Formula  Space group  Case  Method  Remark  Cell volume per atom [Å^3/atom]  experiment
Sn2Si2Ge  R3m  -  r2SCAN  -  26.3  -
BiLiKCs  R3m  -  r2SCAN+rVV10  -  42.1  -
MnHg2CdS4  Cm  -  MACE-MPA-0 (machine-learned potential)  not the ground state  25.5  -
SnZr2S6  C2/m  -  rVV10  -  23.5  -
BiZnSrNa  Imm2  -  r2SCANh+SOC  -  29.7  -
AuNbZr2  P4/mmm  -  r2SCAN  -  20.0  -
cubic Mg2Ge  -  -  r2SCAN-L  -  21.2  -
PdNbSi  I4mm  -  AM05  -  14.7  -
Tl3YLa2S3TeSe2  P1  -  r2SCAN0  -  30.9  -
Be2RbF5  C2  -  r2SCAN  -  14.0  Be2RbF5 (P1): volume = 14.31 Å³/atom (diffraction)
La2YFeRu2Si6  C2  -  PET-OMat-S (machine-learned potential)  -  18.5  -
Pt4La4SbAs3  Imm2  -  HSE06  -  23.1  -
Co2N  Pnnm  -  PBEsol  -  8.8  volume = 9.52 Å³/atom (diffraction)
NbNiSn  F-43m  at 1.5 GPa  HSE06  -  17.4  -
Zn6S3Se2Te  P3m1  +0.75% biaxial strain in the (0001) plane  r2SCAN  -  22.3  -
InHf3N4  Pm-3m  -  LDA  -  11.4  -
Al2Ga2P3As  P3m1  -  GFN1-xTB (tight binding)  -  22.1  -
Sn2GeSi  P-4m2  -0.5% (001) biaxial strain  PET-OMAD-S (machine-learned potential)  -  27.6  -
AuCaP  P63/mmc  -  r2SCAN  -  20.8  volume = 20.47 Å³/atom (diffraction)
Zn3CdS4  Amm2  -  r2SCAN-L  -  21.1  -
InGa4As5  Imm2  -  r2SCAN  -  23.8  -
TaBa2ScO6  Amm2  -  PBEsol  -  13.8  -
AlSiCN  P3m1  -2.4% (0001) biaxial strain  vdW-DF-cx  -  10.2  -
Cu3Zn2Sb  P-3m1  -  OFR2  -  14.9  -
InCdTlI5Br  P1  -  PBEsol  -  39.2  -
Cr3W2Si  Amm2  -  r2SCAN  -  13.0  -
Ga2CuRh  I-4m2  -  PBEsol  -  13.3  -
Ir2TaV5  P-4m2  -  SevenNet-l3i5 (machine-learned potential)  -  14.4  -
Sc2NbZn  P4/mmm  -1.2% biaxial strain in the (100) plane  PET-OMat-S (machine-learned potential)  -  19.4  -
Al4SrBaO8  P1  -  AM05  -  14.5  -
In2BiSbTe6  Cm  -  r2SCAN+D3(BJ)  -  32.7  -
SnCuNi2  P4/mmm  -  PBEsol  -  12.8  SnCuNi2 (Fm-3m): volume = 13.05 Å³/atom (diffraction)